Simulation summary

| crystal | symmetry | case | functional | remark | result | expt. |
|---|---|---|---|---|---|---|
| Ge3Si | Pmm2 | - | HSE12s | - | computed Eg (direct) 0.720 eV | - |
| (110)-oriented In2TeS surface | Pmn21 | 6.3 Å film | GGA-PBEsol | - | computed Eg (direct) 1.616 eV | - |
| ZnSbI | Cmcm | - | PBEsol+D3(BJ) | - | computed Eg (direct) 0.429 eV | - |
| (010)-oriented InGaPAs surface | Pmm2 | 10.2 Å film | r²SCAN | - | computed Eg (direct) 1.162 eV | - |
| ReSeTe | F-43m | - | r²SCAN | - | computed Eg (direct) 0.749 eV | - |
| BiIn2Sb3Te9 | Cm | - | r2SCAN+D3(BJ)-ATM | doubtful: the gap is so narrow that the bands may be crossed or inverted | computed Eg (direct) 0.269 eV | - |
| SrLaAgSe3 | P21/m | - | HISS+SOC | - | computed Eg (direct) 2.242 eV | - |
| ScSiSe3 | R-3 | 2D form, 2 layers | LDA | - | computed Eg (direct) 1.290 eV | - |
| alpha-cristobalite BeF2 | P41212 | (001) surface, 5.0 Å film | HSE | - | computed Eg (direct) 9.215 eV | - |
| Pb3Sn2SeTe4 | I4/mmm | - | HSE | - | computed Eg (direct) 0.333 eV | - |
| (11-20)-oriented CdAlAsSe surface | R3m | 4.1 Å film | PBEsol+D3(BJ) | - | computed Eg (direct) 2.257 eV | - |
| (111)-oriented Mg2Si surface | Fm-3m | 3.7 Å film | HSE06@PBE | - | computed Eg (direct) 1.613 eV | bulk Mg2Si (Fm-3m): smallest direct gap = 2.17 eV |
| InGaNSb | Pmn21 | (100) surface, 11.5 Å film | GGA-PBEsol | - | computed Eg (direct) 0.370 eV | - |
| (001)-oriented scheelite-type ScVO4 surface | - | 5.3 Å film | HSE | - | computed Eg (direct) 4.722 eV | bulk ScVO4 (I41/amd): optical gap = 3.49 eV (77 K, lowest band of the luminescence excitation spectrum) |
| SrNiF6 | R-3m | (11-20) surface, 3.6 Å film | HSE | - | computed Eg (direct) 4.363 eV | - |
| In3Al2P5 | Cm | - | r2SCAN+D4 | - | computed Eg (direct) 1.994 eV | In3Al2P5 (alloy, P63mc): band gap = 2.23 eV (nanostructure, 300 K, photoluminescence) |
| YZnAsO | R-3m | - | HSE | - | computed Eg (direct) 1.517 eV; harmonic mean of the directional hole effective masses 0.309 m₀ | YZnAsO (P4/nmm): band gap = 1.9 eV (optical) |
| pyrite-type GeN2 | Pa-3 | (001) surface, 11.7 Å film | rev-vdW-DF2 | - | computed Eg (direct) 1.528 eV | - |
| (010)-oriented MgZnS2 surface | Pnma | 7.3 Å film | HISS | doubtful: the cells may differ in a second way, such as a distortion that only some of them made, so their differences needn't come from the stated change | computed Eg (direct) 4.411 eV | - |
| YbOBr | P4/nmm | 2D form, 3 layers | HSE06+D3(BJ) | 4f levels left out | computed Eg (direct) 5.688 eV | - |
| (010)-oriented Cd2HgSSe2 surface | Cmc21 | 11.0 Å film | TASK | - | computed Eg (direct) 1.911 eV | - |
| Ba2In2O5 | C2/m | (001) surface, 17.8 Å film | HSE | - | computed Eg (direct) 2.517 eV | Ba2In2O5 (Ima2): optical gap = 2.94 eV (at an unstated temperature, by diffuse reflectance spectroscopy, on a polycrystal) |
| Hf2S3Te | C2/m | - | HSE06+D3 | - | computed Eg (direct) 0.690 eV | - |
| LiBaP | P-6m2 | (11-20) surface, 17.5 Å film | HISS | - | computed Eg (direct) 1.367 eV | - |
| HgZn2S3 | Imm2 | - | GGA-PBEsol | - | computed Eg (direct) 0.923 eV | - |
| Ge5Si | C2/m | (100) surface, 11.9 Å film, hydrogen-capped | HSEsol | - | computed Eg (direct) 1.500 eV | - |
| HRhS2 | Pmn21 | 2D form, 3 layers | HSE06+D3 | - | computed Eg (direct) 1.729 eV | - |
| BaMg2As2 | I4/mmm | (100) surface, 17.2 Å film | HISS+SOC | - | computed Eg (direct) 1.127 eV | - |
| SrBiO3 | - | (11-20)-oriented film, about 12 Å thick (on the ordered crystal's own axes), with Se for the outermost O | HSE | - | computed Eg (direct) 1.649 eV | - |
| (100)-oriented Ag2GeTe3 surface | Imm2 | 8.9 Å film | r²SCAN | - | computed Eg (direct) 0.589 eV | - |
| (111)-oriented Ba2OsH6 surface | Fm-3m | 18.4 Å film | GLLB-SC | - | computed Eg (direct) 4.051 eV | - |
| CsPbBr3 | Cmcm | (100) surface, 6.7 Å film | HISS+SOC | - | computed Eg (direct) 1.679 eV | - |